Simulation summary

Ga2Sc (I41/amd, no. 141)
functional: r²SCAN
average volume per atom: 17.7 Å^3/atom
lab value: Ga2Sc (Imma): volume = 18.06 Å³/atom (diffraction)

Cu3Ga3Te4Se2 (Cc)
functional: r²SCAN+rVV10
average volume per atom: 25.0 Å^3/atom

Ga16La4Pt3 (P4/mmm, no. 123)
functional: r²SCAN
average volume per atom: 19.7 Å^3/atom

Al2GeY5 (I4/mcm, no. 140)
functional: r²SCAN
average volume per atom: 26.1 Å^3/atom

Bi2K2Se6Sn (P-31m, no. 162)
functional: r²SCAN+rVV10
average volume per atom: 30.8 Å^3/atom

AsRaS3 (P21/c, no. 14)
functional: r²SCAN+rVV10
average volume per atom: 28.4 Å^3/atom

CuRu2Zr3 (P4/mmm, no. 123)
functional: r²SCAN
average volume per atom: 17.3 Å^3/atom

Ba3Ge2Mg (Ibam, no. 72)
functional: r²SCAN
average volume per atom: 35.2 Å^3/atom

RuV3 (Cmcm, no. 63)
functional: r²SCAN
average volume per atom: 13.2 Å^3/atom

Fe10LaZr (Pmmm, no. 47)
functional: r²SCAN
average volume per atom: 14.8 Å^3/atom

As2La4SSi (P2/m, no. 10)
functional: r²SCAN+rVV10
average volume per atom: 28.7 Å^3/atom

Fe15GaGe4 (P4/mmm)
functional: r²SCAN
average volume per atom: 12.2 Å^3/atom

PdCr6S8 (R-3)
functional: r²SCAN
average volume per atom: 17.9 Å^3/atom

CrLaN4Y (P21/m, no. 11)
functional: r²SCAN
average volume per atom: 14.4 Å^3/atom

F4ORb2Se (Cmcm, no. 63)
functional: r²SCAN
average volume per atom: 18.1 Å^3/atom

Pd5SbY (P4/mmm, no. 123)
functional: r²SCAN
average volume per atom: 18.1 Å^3/atom

Ir2Mn (Cm, no. 8)
functional: r²SCAN
average volume per atom: 14.0 Å^3/atom

C10H16N10S2Zn (C2/c, no. 15)
functional: r²SCAN+rVV10
average volume per atom: 11.2 Å^3/atom

Cs4Fe2S5 (P-1)
functional: r²SCAN+rVV10
average volume per atom: 31.3 Å^3/atom

HfTi3 (Pmmn, no. 59)
functional: r²SCAN
average volume per atom: 18.6 Å^3/atom

Y8GeSe3S3 (R-3m)
functional: r²SCAN
average volume per atom: 24.1 Å^3/atom

BrCl5Cs2Re (I4mm, no. 107)
functional: r²SCAN+rVV10
average volume per atom: 30.0 Å^3/atom

RaCmCl5 (C2/c, no. 15)
functional: r²SCAN+rVV10
average volume per atom: 26.9 Å^3/atom

C2Cl3Gd4 (Pnma, no. 62)
functional: r²SCAN
average volume per atom: 21.7 Å^3/atom